r²SCAN+rVV10 run on LaAcAg2Sb4 (space group Cm) finished: enthalpy of formation = -0.84 eV per atom
r²SCAN+rVV10 run on monoclinic TlAlCr2O8 (space group C2/m, no. 12) finished: volume per atom = 14.4 Å3/atom
r²SCAN+U run on orthorhombic Rb2MnF5 (space group Cmc21, no. 36) (remark: the magnetic order is undecided) finished: largest atom-resolved magnetic moment = 3.28 Bohr magnetons, magnetic polarization J = 0.31 T, energy by which FM order is favored over the best competing order = 0.0 meV per magnetic atom [experimental value: Rb2MnF5 (P4/mmm): ordered moment = 3.3 μB (for Mn, neutron powder diffraction)]
PBE run on rhombohedral lanthanum monoxide (space group R-3m, no. 166) finished: magnetic moment per atom = 0.00 μB/atom